First-principles data

formula & space group & case & functional & remark & computed band gap [eV] & lab value \\
\hline
tetragonal silver tungsten sulfide & I4̄2m & using the Ag₂WSe₄ cell parameters & BEEF-vdW & doubtful: it relaxed to a cell whose proportions differ from the given one's by over 8% & 1.35 & - \\
Al2TeSe4 & I4/m & - & LDA (VWN) & - & 1.34 & - \\
tetragonal LaCoGa₃ & I4mm & - & HSE06 & - & 0.00 & - \\
rhombohedral Cd₂Zn₃STe₄ & R3m & - & optB88-vdW & doubtful: the gap is so narrow that the bands may be crossed or inverted & 0.05 & - \\
RbTlSe & R3m & - & HSE12s+SOC & - & 1.71 & - \\
orthorhombic KBaRu₂O₆ & Pmmm & using the KBaTi₂O₆ cell parameters & HSE06 & - & 0.00 & - \\
TaAgZn2 & P4mm & - & PBEsol & - & 0.00 & - \\
LaNi2Ge2 & I4/mmm & - & HSE06 & - & 0.00 & band gap = 0 eV (a metal, no gap) \\
TaTi2C2N & P3m1 & - & HSE12+SOC & - & 0.00 & - \\
triclinic Sn₂Pb₃GeTe₆ & P1 & - & GW (G0W0 from PBEsol) & - & 0.50 & - \\
orthorhombic Cs₂SnBrI₃ & Immm & - & GW (G0W0 from HSE06) & - & 2.15 & - \\
CaPdZnGa & R3m & - & HSE06 & - & 0.00 & - \\
tetragonal Sr₃Sc₂Cu₂O₅Se₂ & I4/mmm & - & PBEsol & - & 1.56 & band gap = 2.9 eV \\
LiZrRhSn & F-43m & - & GW (G0W0 from HSE06) & - & 1.79 & - \\
rhombohedral Te₂Se & R3m & - & HSE06+D3(BJ) & - & 0.69 & - \\
orthorhombic BaCaGa₄O₈ & Imm2 & pressure: 10 GPa & HISS & - & 6.13 & - \\